Simulation summary

| Crystal | Space group | Method | Remark | Total magnetic moment per atom [μ_B/atom] | measured |
|---|---|---|---|---|---|
| Co2FeSi | Fm-3m | HSE06+D3 | - | 1.50 | saturation moment per atom 1.49 μB (at 4.2 or 5 K) |
| orthorhombic InGdBa2Te5 | Cmc2_1, no. 36 | revPBE | in its own antiferromagnetic order | 0.00 | - |
| schafarzikite (FeSb2O4) | - | PBE+U | in its own antiferromagnetic order | 0.00 | - |
| Cr3C2 | Pnma | revPBE | - | 0.00 | - |
| half-Heusler SnIrMn | - | rVV10 | in its own antiferromagnetic order | 0.00 | - |
| orthorhombic NiGd | Cmcm, no. 63 | r²SCAN+D3 | - | 3.72 | saturation moment per atom 3.6 μB (orthorhombic CrB type, earlier magnetization measurement) |
| LiCa3OsO6 | R-3c | r²SCAN+D3 | in its own antiferromagnetic order | 0.00 | - |
| rock salt vanadium monoxide | Fm-3m, no. 225 | BLYP | in its own antiferromagnetic order | 0.00 | - |
| Co3S4 | Fd-3m | GGA-PBEsol | - | 0.00 | - |
| triclinic CuSO4·5H2O | P-1, no. 2 | HSE | - | 0.05 | - |
| Heusler SnTiCo2 | - | BEEF-vdW | - | 0.50 | saturation moment per atom 0.4875 μB (L2_1 full Heusler) |
| monoclinic tungsten tetrachloride (WCl4) | C2/m, no. 12 | rev-vdW-DF2 | - | 0.00 | - |
| tetragonal europium(II) tungstate (EuWO4) | I4_1/a, no. 88 | RPBE | - | 1.17 | - |
| V6O13 | C2/m | BEEF-vdW | - | 0.12 | - |
| lacunar spinel V4GaSe8 | F-43m, no. 216 | LAK | - | 0.39 | V4GaSe8 (rhombohedral distorted lacunar spinel, R3m): saturation moment per atom 0.06538 μB (1.8 K, SQUID magnetometry) |
| B19 PdTi | Pmma, no. 51 | GGA-PBE | - | 0.00 | - |
| orthorhombic lithium copper vanadate (LiCuVO4) | Imma, no. 74 | HSEsol | in its own antiferromagnetic order | 0.00 | saturation moment per atom 0.1643 μB (single crystal, in a saturating field, along c, 1.3 K, pulsed-field magnetisation) |
| chalcocyanite (copper(II) sulfate) | - | PBE0 | in its own antiferromagnetic order | 0.00 | - |
| tetragonal La5Si3 | I4/mcm, no. 140 | r²SCAN | - | 0.12 | - |
| chalcopyrite manganese germanium diarsenide | - | revPBE+D3 | in its own antiferromagnetic order | 0.00 | - |
| huntite-type gadolinium iron borate | - | HSE | in its own antiferromagnetic order | 0.00 | - |
| C1b SnPtMn | - | B3LYP | - | 1.48 | saturation moment per atom 1.14 μB (C1b) |
| spinel V2CuS4 | - | r²SCAN+rVV10 | - | 0.43 | - |
| KV4O10 | Cmcm | r²SCAN+U | - | 0.07 | - |
| C14 Cr2Ti | - | revPBE | - | 0.00 | - |
| hexagonal AgYbGe | P-62m, no. 189 | r²SCAN0 | - | 0.33 | - |
| CeWO4Cl | Pc | r²SCAN+D3 | - | 0.07 | - |
| BaFe12O19 | P63/mmc | HSEsol | - | 0.62 | saturation moment per atom 0.613 μB |
| L12 trinickel aluminide | - | GGA-PBEsol | - | 0.17 | saturation moment per atom 0.0575 μB (L12) |
| hcp Co | P63/mmc | r²SCAN0 | in its own antiferromagnetic order | 0.00 | saturation moment per atom 1.7 μB (0 K) |
| Cu12Sb4S13 tetrahedrite | - | BEEF-vdW | - | 0.06 | - |
| monoclinic CrLiGe2O6 | P2_1/c, no. 14 | B3LYP | - | 0.30 | - |